| Crystal | Space group | Case | Functional | Remark | Result | measured |
|---|---|---|---|---|---|---|
| rutile VO2 | P42/mnm | +2.4% uniaxial strain along [001] | SevenNet-0 (machine-learned potential) | - | strain energy E_s 0.018 meV atom⁻¹; uniaxial stress σ (positive in tension) -0.246 GPa | - |
| CrMnBi₂ | No. 164 | - | DFT-PBE | - | density of states N(E) averaged over approximately E_F ± 0.2 eV 0.506 states/eV per atom; average band velocity magnitude at E_F 5.146 10⁵ m/s; degree of spin polarisation around E_F 27.48 %; largest local spin magnetic moment μ_spin 3.664 μ_B | - |
| MgHgSe₂ | No. 156 | -1.5% [11̄00] uniaxial strain | HSE06@PBE | - | calculated direct gap E_g,dir 1.083 eV | - |
| Cu₂InAlO₄ | No. 164 | - | WC | - | calculated direct gap E_g,dir 1.239 eV | - |
| In5GaAsP2Sb3 | Pm | +1.8% shear strain between [010] and [001] | PBEsol+D3(BJ) | - | strain energy E_s 0.614 meV atom⁻¹; shear component of the stress tensor 0.381 GPa | - |
| cadmium fluoride | - | two-dimensional crystal, ε_biax = +2% in plane | PW91 | - | calculated band gap 3.8 eV | - |
| antiperovskite Ni₃ZnN | - | - | SevenNet-0 (machine-learned potential) | - | atomic volume 11 Å³/atom | - |
| Sr₃CdF₈ | No. 221 | - | DFT-PBE | - | frequency of the lowest Γ-point optical mode (negative values denote imaginary frequencies) -65.69 cm^-1; orientationally averaged electronic relative permittivity ε_r,∞ 2.352; mean long-wavelength refractive index 1.534; optical birefringence (extraordinary minus ordinary) 0.000 | - |
| Ag₂NiGeO₄ | No. 25 | - | PET-OMat-S (machine-learned potential) | doubtful: it relaxed to a cell whose proportions differ from the given one's by over 8%; without LO-TO splitting | top zone-centre optical mode 631 cm^-1 | - |
| AgZnSi | No. 187 | - | rSCAN | - | density of states N(E) averaged over approximately E_F ± 0.2 eV 0.189 states/eV per atom | - |
| BST50 | No. 8 | (001)-plane biaxial strain: -3% | DFT-PBE | - | maximum first-shell bond length around strontium 3.023 Å; out-of-plane strain ε_⊥ for the (001) orientation 6.588 % | - |
| Sn₅ZnO₆ | No. 99 | - | rev-vdW-DF2 | - | formation energy from the elements -1.4 eV/atom | - |
| RhCu₅Al₂ | No. 166 | - | revTPSS | doubtful: it includes the strain energy of another functional's geometry | formation energy from the elements -0.2 eV/atom | - |
| La₂BiTiO₆ | No. 225 | - | DFT (LDA) | - | density of states N(E) averaged over approximately E_F ± 0.2 eV 0.743 states/eV per atom | - |
| GdPt₂AgZn₂ | No. 44 | (001)-plane biaxial strain: +1.2% | DFT-PBE | - | unit-cell edge length a 5.324 Å; lattice constant b 5.632 Å; cell parameter along the c axis 7.143 Å; mass density 12.19 g/cc; mean distance to the closest neighbouring atom 2.712 Å; shortest Zn nearest-neighbour distance 2.610 Å | - |
| Sc₃GaN₄ | No. 166 | - | HSE06+D3(BJ) | - | calculated band gap 1.6 eV | - |
| Gd₂Pt₂Ge | No. 43 | - | PBE+U | - | formation energy from the elements -1.0 eV/atom | - |
| L12 LuGa₃ | - | - | DFT (LDA) | - | formation energy from the elements -0.6 eV/atom | formation enthalpy = -209 kJ/mol (high-temperature direct synthesis calorimetry) |
| Ni₃Te₂ | No. 11 | (001)-plane biaxial strain: +1% | DFT-PBEsol | - | atomic volume 17 Å³/atom | unstrained Ni3Te2 (P21/m): volume = 17.41 Å³/atom (diffraction) |
| NdS | Fm-3m | +2% biaxial strain in the (001) plane | DFT-PBE | - | magnetization M 1.8 μB/atom | - |
| GaAlSb₂ | No. 160 | - | HSE06@PBE | - | calculated band gap 0.9 eV | - |
| ScGe2SbS5 | P3m1 | - | DFT (LDA) | - | directionally averaged hole effective mass (harmonic mean) 0.488 m₀ | - |
| Ruddlesden-Popper barium orthostannate | - | (110)-plane biaxial strain: -3% | BLYP | - | strain energy E_s 20.77 meV atom⁻¹; mean in-plane normal stress in the tension-positive convention -6.555 GPa | - |
| InAl2P3 | P3m1 | - | SevenNet-l3i5 (machine-learned potential) | - | bulk modulus 68 GPa | - |